Calculated properties

formula; symmetry; case; experiment; functional; average volume per atom [A^3/atom]
VHfN2; P4/mmm; ferromagnetic; -; PBEsol; 10.1
α-germanium telluride; R3m; (10-10) biaxial strain, ε = -1.6%; unstrained GeTe (Fm-3m): volume 26.81 Å³/atom (diffraction); PBEsol; 25.8
Y4Sc3InN8; P2/m; -; -; PET-OMat-S (machine-learned potential); 13.3
VTiO4; I-4m2; -; -; PET-OMat-S (machine-learned potential); 11.6
ordered W0.75Mo0.25Se2; P-6m2; external pressure of 8 GPa; -; MACE-MPA-0+D3(BJ) (machine-learned potential); 18.5
MoSeTe; P-6m2; -; -; PBE+D3(BJ); 21.8
MoSnS4; P2/m; -; -; rev-vdW-DF2; 20.6
MgZnSi2O6; R3; -; -; PBEsol; 8.9
RuRhCo2; P2/m; -; -; MACE-MPA-0 (machine-learned potential); 13.1
sodium lanthanum titanate; P4/mmm; external pressure of 12 GPa; -; r2SCAN+SOC; 11.1
PtFe6Mn; Cmmm; external pressure of 1.5 GPa; -; PET-OMat-S (machine-learned potential); 12.0
CdMnSe2; C2/m; -; -; PBEsol; 20.7
RhMnCa3O6; C2/c; -; -; PBE+U; 12.3
ordered Mg0.5Zn0.5O; Pmn21; -; -; rigid-ion Morse (force field); 12.4
vacancy-ordered double perovskite cesium hexachlorostannate; Fm-3m; (001) biaxial strain, ε = +0.75%; unstrained Cs2SnCl6 (Fm-3m): volume 30.77 Å³/atom (diffraction); PET-MAD-S 1.6 (machine-learned potential); 32.1
ordered In0.5Ga0.5S; P-6m2; (0001) biaxial strain, ε = +1%; -; PET-OMAD-S+D3(BJ) (machine-learned potential); 22.7
GeSi2; P3m1; -; -; GFN1-xTB (tight binding); 22.7
Mg2Zn2SSeTe2; P4mm; -; -; rev-vdW-DF2; 22.1
AlGa2LuO6; Cm; (001) biaxial strain, ε = -3%; -; PBE+D3(BJ); 11.2
Cu6AlGa; Pmm2; -; -; PET-OMAD-S (machine-learned potential); 12.0
hcp iridium; -; -; Ir (Fm-3m): volume 14.15 Å³/atom (diffraction); PET-OMat-S (machine-learned potential); 14.6
AlB2-type titanium diboride; P6/mmm; -; volume 8.55 Å³/atom (diffraction); PBEsol; 8.4
ordered Li3OCl0.5Br0.5; P4/mmm; -; -; LDA; 11.5
HgCdPCl; Pmm2; (010) biaxial strain, ε = +2.4%; -; MACE-MPA-0 (machine-learned potential); 30.6